* Sc3Pb (Pm-3m): LDA (remark: without LO-TO splitting) highest phonon wavenumber at q = 0 (without LO–TO splitting) 216 cm^-1
* Cr2Ta2C3 (C2/m), +3% biaxial strain in the (010) plane, other dimensions held: r2SCAN (remark: without LO-TO splitting) highest phonon wavenumber at q = 0 (without LO–TO splitting) 684 cm^-1
* L11 PtCu, at 3 GPa: r2SCAN (remark: without LO-TO splitting) highest phonon wavenumber at q = 0 (without LO–TO splitting) 247 cm^-1
* MnPtCu2 (I4/mmm), +1.5% uniaxial strain along [110]: r2SCAN (remark: without LO-TO splitting) highest phonon wavenumber at q = 0 (without LO–TO splitting) 237 cm^-1
* CsClF6 (R-3), -1.6% biaxial strain in the (0001) plane: r2SCAN+D3(BJ)-ATM (remark: without LO-TO splitting) highest phonon wavenumber at q = 0 (without LO–TO splitting) 577 cm^-1
* Mg2AuGaSe4 (I-42m), at 6 GPa: PBEsol (remark: without LO-TO splitting) highest phonon wavenumber at q = 0 (without LO–TO splitting) 330 cm^-1
* ordered Sn0.375Si0.125Ge0.5 (Amm2), +1% biaxial strain in the (100) plane, other dimensions held: GFN1-xTB (tight binding) (remark: without LO-TO splitting) highest phonon wavenumber at q = 0 (without LO–TO splitting) 348 cm^-1
* CaO, +0.8% biaxial strain in the (111) plane: PBEsol (remark: without LO-TO splitting) highest phonon wavenumber at q = 0 (without LO–TO splitting) 265 cm^-1 [expt.: unstrained CaO (Fm-3m): highest zone-centre phonon = 295 cm⁻¹ (infrared dielectric response)]
* Cd2Zn3S2Se3 (R3m), -1% biaxial strain in the (11-20) plane: HSE06 (remark: without LO-TO splitting) highest phonon wavenumber at q = 0 (without LO–TO splitting) 328 cm^-1
* ZnSn5 (Cmmm): r2SCAN (remark: doubtful: it relaxed to a cell whose proportions differ from the given one's by over 8%; without LO-TO splitting) highest phonon wavenumber at q = 0 (without LO–TO splitting) 148 cm^-1
* Mg2C3 (Pnnm): PBEsol (remark: without LO-TO splitting) highest phonon wavenumber at q = 0 (without LO–TO splitting) 1743 cm^-1
* H2HgNCl (Pmma), +1% uniaxial strain along [010], other dimensions held: HSE06+D3 (remark: without LO-TO splitting) highest phonon wavenumber at q = 0 (without LO–TO splitting) 3405 cm^-1
* Hf2ZrPb3 (Cmmm): PET-OMat-S (machine-learned potential) (remark: without LO-TO splitting) highest phonon wavenumber at q = 0 (without LO–TO splitting) 184 cm^-1
* AlZr4InC2 (P-6m2): PBEsol (remark: without LO-TO splitting) highest phonon wavenumber at q = 0 (without LO–TO splitting) 585 cm^-1
* La3Bi2Se (Immm), on the lattice of La3Bi2Te: r2SCAN (remark: without LO-TO splitting) highest phonon wavenumber at q = 0 (without LO–TO splitting) 127 cm^-1
* Si3CGe2 (I-4m2), -2.4% uniaxial strain along [110]: r2SCAN (remark: without LO-TO splitting) highest phonon wavenumber at q = 0 (without LO–TO splitting) 597 cm^-1
* CsNaPdH2 (I4mm), -1.5% biaxial strain in the (001) plane: r2SCAN+D3(BJ)-ATM (remark: without LO-TO splitting) highest phonon wavenumber at q = 0 (without LO–TO splitting) 1769 cm^-1
* RhPt2Sn2 (P-3m1): HSE06 (remark: without LO-TO splitting) highest phonon wavenumber at q = 0 (without LO–TO splitting) 196 cm^-1
* In2SnSi3O11 (P1): rVV10 (remark: without LO-TO splitting) highest phonon wavenumber at q = 0 (without LO–TO splitting) 1053 cm^-1
* K2InBiI6 (R-3): PET-MAD-S 1.6+D3(BJ) (machine-learned potential) (remark: without LO-TO splitting) highest phonon wavenumber at q = 0 (without LO–TO splitting) 116 cm^-1
* BaZnOS (P3m1): r2SCAN (remark: without LO-TO splitting) highest phonon wavenumber at q = 0 (without LO–TO splitting) 542 cm^-1
* Pd5In (P4/mmm): PET-OMAD-S (machine-learned potential) (remark: without LO-TO splitting) highest phonon wavenumber at q = 0 (without LO–TO splitting) 197 cm^-1
* ordered Sc0.875Ga0.125N (I4/mmm): r2SCAN (remark: without LO-TO splitting) highest phonon wavenumber at q = 0 (without LO–TO splitting) 653 cm^-1
* AlB4N5 (R3m), +1% biaxial strain in the (0001) plane: r2SCAN (remark: without LO-TO splitting) highest phonon wavenumber at q = 0 (without LO–TO splitting) 1261 cm^-1
* CsCdBi (P4/nmm), +3.6% shear strain between [100] and [001]: PBEsol (remark: without LO-TO splitting) highest phonon wavenumber at q = 0 (without LO–TO splitting) 121 cm^-1
* cubic SrCl2, -2.4% uniaxial strain along [110], other dimensions held: rev-vdW-DF2 (remark: without LO-TO splitting) highest phonon wavenumber at q = 0 (without LO–TO splitting) 195 cm^-1
* Sc3Co (P63/mmc), on the lattice of Sc3Sn: HSE06 (remark: doubtful: the cells may be in different spin or electronic states, so their differences needn't come from the stated change; without LO-TO splitting) highest phonon wavenumber at q = 0 (without LO–TO splitting) 275 cm^-1
* LaIrH6 (R-3m), -2.4% biaxial strain in the (11-20) plane: r2SCAN (remark: without LO-TO splitting) highest phonon wavenumber at q = 0 (without LO–TO splitting) 2172 cm^-1
* TaNbN (P4/nmm): PBEsol (remark: without LO-TO splitting) highest phonon wavenumber at q = 0 (without LO–TO splitting) 592 cm^-1
* ordered Hg0.75Zn0.25Se (R3m): SG4 (remark: without LO-TO splitting) highest phonon wavenumber at q = 0 (without LO–TO splitting) 214 cm^-1
* CaMgBiCl (R-3m): vdW-DF3-opt1 (remark: without LO-TO splitting) highest phonon wavenumber at q = 0 (without LO–TO splitting) 248 cm^-1
* HgTe (P3221), +3.6% shear strain between [11-20] and [0001]: HSE06 (remark: without LO-TO splitting) highest phonon wavenumber at q = 0 (without LO–TO splitting) 185 cm^-1 [expt.: HgTe (zinc blende, F-43m): highest zone-centre phonon = 116 cm⁻¹ (film, 1.5 K, resonant Raman scattering)]